Computed values

According to PBE, MgZnSn4O10 (Amm2) has a volume per atom of 14 Å3/atom.
According to CHGNet 0.3.0 (machine-learned potential), GaAl4As4Sb (R3m) (-1.6% biaxial strain in the (0001) plane) has a volume per atom of 24 Å3/atom.
At the r2SCAN+D4 level, InGaSSe (P-6m2) shows a volume per atom of 26 Å3/atom.
At the r2SCAN level, AuInSn (Amm2) (+1% uniaxial strain along [001]) shows a volume per atom of 25 Å3/atom.
At the PET-OMAD-S (machine-learned potential) level, GaBSb2 (P3m1) shows a volume per atom of 23 Å3/atom.
When K2TeOF4 (Cmcm) at ambient pressure is measured, the volume is 17.95 Å³/atom (diffraction). According to PET-OMAD-S (machine-learned potential), K2TeOF4 (Cmcm) (under 10 GPa) has a volume per atom of 14 Å3/atom.
When Cu (Fm-3m) is measured, the volume is 11.49 Å³/atom (180 K, diffraction). At the GFN1-xTB (tight binding) level, fcc Cu shows a volume per atom of 14 Å3/atom.
At the LDA level, Ti3Pd3GeSi2 (P-62m) shows a volume per atom of 14 Å3/atom.
At the SevenNet-0 (machine-learned potential) level, FeMnB2 (Amm2) shows a volume per atom of 8 Å3/atom.
At the PBEsol level, Ti2MoPtSi4 (Pm) (under 4 GPa) shows a volume per atom of 14 Å3/atom.
As measured, NiFe (P4/mmm) at ambient pressure has a volume of 11.49 Å³/atom (diffraction). At the EAM (force field) level, L10 NiFe (under 5 GPa) shows a volume per atom of 10 Å3/atom.
Experiment gives ZnAu (Pm-3m) a volume of 16.23 Å³/atom (diffraction). According to LDA, B2 ZnAu (Pm-3m) has a volume per atom of 15 Å3/atom.
At the PBEsol level, MoCo2 (Fd-3m) shows a volume per atom of 12 Å3/atom.
In experiments on Sr2NiWO6 (I4/m) at ambient pressure, the volume is 12.22 Å³/atom (diffraction). At the PBE level, Sr2NiWO6 (I4/m) (under 10 GPa) shows a volume per atom of 12 Å3/atom.
According to PBEsol, Ti2VCN2 (C2/m) (ordered Immm structure) has a volume per atom of 9 Å3/atom.
At the MACE-MPA-0 (machine-learned potential) level, BaCrSb2 (I4/mmm) (-1.2% uniaxial strain parallel to [100]) shows a volume per atom of 31 Å3/atom.